First-principles data

C3 N2 Ti6 [No. 12] / SG4 / calculated energy gap: 0.00 eV
2H-TaSe2, As substitutional on Ta (As_{Ta}), on 1 of 8 sublattice sites / SCAN+rVV10 (remark: doubtful: it includes the strain energy of another functional's geometry) / energy of substitution: 3.25 eV
Au4 Y1 [No. 12], (1 0 0) face, t_film = 10.0 Å / HSE06 / calculated energy gap: 0.00 eV
C2 Sn1 Zr3 [No. 194], neutral Zr vacancy (V_{Zr}) (6-fold site), 36-atom simulation cell / r2SCAN / electronic DOS in a window of about ±0.4 eV centered on the Fermi energy: 0.289 states/eV per atom
Ba1 Ge1 Sr1 [No. 216] / HSE06 / calculated energy gap: 0.58 eV
Br3 Ni1 Rb1 [No. 194], (10-10) face, t_film = 12.5 Å / r2SCAN+rVV10 (remark: not the ground state) / total magnetic moment per atom: 0.40 μ_B/atom
Pb1 Se1 [No. 194] / r2SCAN / average volume per atom: 29.9 Å³ per atom [expt.: Pb1 Se1 (Fm-3m): volume = 28.67 Å³/atom (298 K, diffraction)]
D022 TaPd3 [No. 139], As substitutional on Ta (As_{Ta}), on 1 of 9 sublattice sites / r2SCAN / cell parameter a: 3.901 Å / cell parameter along the c axis: 7.984 Å / mean dopant–neighbour distance over the 12 closest atoms: 2.804 Å / relative change in mean atomic volume: 0.055 %
Ba1 O5 Si1 Zr1 [No. 15], neutral interstitial H atom (H_{i}), 32-atom simulation cell / PBEsol / total spin moment per cell: 1 μ_B
Al3 Au1 Ge2 Y3 [No. 157], Hf substitutional on Y (Hf_{Y}), on 1 of 9 sublattice sites / MS-B86bl / electronic DOS in a window of about ±0.4 eV centered on the Fermi energy: 0.454 states/eV per atom
ZrAuIn [F-43m], (110) surface, 20.4 Å film / r2SCAN / mean distance to the closest neighbouring atom: 2.779 Å / height difference between the highest and lowest nuclei in the film: 18.30 Å / closest atom–atom distance: 2.739 Å
S4 Sn3 Te4 Ti1 [No. 5], Bi substitutional on Sn (Bi_{Sn}) (next to 2 S and 4 Te), on 1 of 6 sublattice sites / rev-vdW-DF2 / electronic DOS in a window of about ±0.4 eV centered on the Fermi energy: 0.398 states/eV per atom
zinc blende SnC, neutral C vacancy (V_{C}), carbon-rich, 32 atoms/cell / PET-OMat-S (machine-learned potential) / E_form: 0.37 eV
Al2 Fe1 Pd1 [No. 123], (1 1 0) face, t_film = 4.1 Å / r2SCAN (remark: doubtful: it includes the strain energy of another functional's geometry) / specific surface energy: 1.55 J m-2
C6 Hf5 Sc1 [No. 12] / optB88-vdW / calculated energy gap: 0.00 eV
Ca1 F1 O1 [No. 12], N substitutional on O (N_{O}), x_N = 25% / PBEsol / calculated HOMO-LUMO energy gap ΔEHL: 0.350 eV
Hf1 S2 Sn1 [No. 166] / PBEsol / cell parameter a: 3.475 Å / cell parameter along the c axis: 26.06 Å
Al1 Nb1 Rh2, slab model of the (110) surface, ~8 Å thick, outermost Al replaced by Cd / PBEsol (remark: doubtful) / electronic DOS in a window of about ±0.2 eV centered on the Fermi energy: 0.698 states/eV per atom
As2 Au1 Cs3 K2, slab model of the (11-20) surface, ~9 Å thick, indexed on the ordered crystal's axes / PBEsol / ionization potential (IP): 2.31 eV
Bi3 La7 N2 [No. 139], neutral La vacancy (V_{La}) (site 3 of 3), 24-atom simulation cell / r2SCAN / electronic DOS in a window of about ±0.4 eV centered on the Fermi energy: 0.684 states/eV per atom
Ag1 Nb3 [No. 225] / PET-OMAD-S (machine-learned potential) / average volume per atom: 17.3 Å³ per atom
BaPtAuAs2 [P4/nmm], neutral Au vacancy, 30-atom cell, from the pure elements / r2SCAN / E_form: 0.16 eV
ordered Ga0.8Al0.2Sb [No. 82], (1 0 0) face, t_film = 14.5 Å / WC / ionization potential (IP): 4.72 eV
A15 Ta3Au, Pt substitutional on Ta (Pt_{Ta}), on 1 of 24 sublattice sites / HSE06 / electronic DOS in a window of about ±0.4 eV centered on the Fermi energy: 0.767 states/eV per atom